B11 TiAg, In<sub>Ag</sub>, sublattice concentration 1/16 by LDA -> DOS within ~0.4 eV of E<sub>F</sub> 0.644 states/eV per atom
Ba2BiNbO6 (C2/c), Ca substituting for Ba (site 2 of 2), 1 in 8 by HISS -> theoretical maximum bandgap in the neighbourhood of the Fermi energy 4.539 eV, theoretical electronic gap between occupied and empty levels 4.539 eV [measured: Ba2BiNbO6 (double perovskite, R-3): band gap 2.8 eV (film, 300 K, UV-vis-NIR absorption)]
Au<sub>4</sub>InSn<sub>2</sub>Sb (Pmm2) by PET-OMat-S (machine-learned potential) -> maximum zone-centre phonon frequency ω<sub>max</sub> of the modelled cell 122.6 cm^-1
BaZnSeS (P2/m) by PBEsol -> θ<sub>D</sub>^el 194.8 K, m<sub>h</sub>* (harmonic average over directions) 0.692 m₀, maximum zone-centre phonon frequency ω<sub>max</sub> of the modelled cell 307.4 cm^-1
Mg<sub>3</sub>Si<sub>2</sub> (P4<sub>3</sub>2<sub>1</sub>2), (100) surface plane, film thickness 5.2 Å by HSE12s -> E<sub>vac</sub> − E<sub>F</sub> 3.82 eV
TiW<sub>2</sub>AgAl<sub>5</sub> (Fmm2), (010) surface plane, film thickness 6.7 Å by WC (remark: doubtful: it includes the strain energy of another functional's geometry) -> surface energy per unit area 1.93 J m⁻²
Ir<sub>5</sub>InGa<sub>4</sub> (P4/mmm) by PBEsol -> C<sub>33</sub> 311.5 GPa, C<sub>44</sub> 71.90 GPa, VRH Poisson's ratio 0.347, polycrystalline P-wave velocity 4.620 km/s, S-wave velocity of the polycrystalline material 2.236 km/s, θ<sub>D</sub>^el 308.0 K
Co2Pt (I4/mmm), (110) surface, 5.6 Å film by r2SCAN -> magnetic moment per atom 1.50 Bohr magnetons per atom
NH<sub>4</sub>At (P-43m), (110) surface plane, film thickness 15.4 Å by HSE06 -> distance between the top and bottom atomic planes of the slab 13.91 Å, shortest interatomic distance d<sub>min</sub> 1.016 Å
InSn<sub>3</sub>Bi (P2<sub>1</sub>/m), (010) surface plane, film thickness 6.0 Å by PBEsol -> DOS within ~0.2 eV of E<sub>F</sub> 0.451 states/eV per atom
InAlSe<sub>3</sub> (Cmc2<sub>1</sub>) by HSE06+D3(BJ) -> theoretical VBM–CBM gap 2.01 eV
La<sub>3</sub>IrAu (Cmcm), H<sub>i</sub>[0], supercell size: 30 atoms by optB88-vdW -> DOS within ~0.4 eV of E<sub>F</sub> 0.932 states/eV per atom